First-principles data

With PBEsol, we obtain for CdRb2Cs2P2 (R-3m, #166) a hole conductivity effective mass (directional harmonic mean) of 1.208 m_0, a Voigt–Reuss–Hill shear modulus of 6.54 GPa, a Hill-averaged Young's modulus of 17.15 GPa, a C11 of 24.97 GPa and a C12 of 9.47 GPa.
With HSE06, we obtain for RuV2 (P-3m1, #164) a C33 of 390.9 GPa, a C44 of 157.7 GPa, a ν (Hill average) of 0.305, a speed of sound (longitudinal, polycrystalline) of 7.053 km/s, a speed of sound (shear waves, polycrystal) of 3.733 km/s and a ΘD (elastic) of 528.6 K.
Calculations on AlGaIn3N5 (R3m, #160) (biaxially strained by +3% in the (10-10) plane) with LDA yield a theoretical E_gap of 0.00 eV.
Calculations on Zn3HgMgTe5 (R3m, #160) with TASK yield a theoretical E_gap of 1.42 eV.
With HSE06, we obtain for WTa2Si6 (C222, #21) an average volume per atom of 14.0 A^3/atom.
Calculations on RhCaN (P4/mmm, #123) with optB88-vdW yield a C13 of 57.61 GPa, a C33 of 586.7 GPa, a C44 of 32.87 GPa, a ħω_p (directional average) of 5.657 eV, a basal-plane Drude plasma energy ħω_p of 2.771 eV and an unscreened plasma frequency along c of 8.981 eV.
With HSE06, we obtain for ThLiNSe (R-3m, #166) (strained +4.5% in shear between [11-20] and [1-100]) an average nearest-neighbor distance of 2.410 Å, a minimum first-shell coordination distance d_min of Se of 2.480 Å and a distance from Se to its farthest first-shell neighbor of 2.611 Å.
With GAM, we obtain for ZnBa2SeO6 (Fm-3m, #225) an average volume per atom of 13.5 A^3/atom.
With WC, we obtain for FeAs2 (Pnnm) (at 2 GPa) a theoretical E_gap of 0.27 eV. Measurements on FeAs2 (marcasite, Pnnm) at ambient pressure find a band gap of 0.2 eV (single crystal, electrical resistivity).
Calculations on zinc-blende boron nitride with HSE06 (remark: doubtful: it includes the strain energy of another functional's geometry) yield a ΔE relative to P63/mmc of 30.27 meV/atom.
With r2SCAN, we obtain for AlIn3Sb2As2 (C2, #5) (external pressure of 1 GPa) an average volume per atom of 29.6 A^3/atom.
Calculations on PbTa2O6 (P4/mmm) (+0.75% uniaxial strain along [001]) with r2SCAN (remark: without LO-TO splitting) yield a highest Γ-point phonon frequency of 866 1/cm.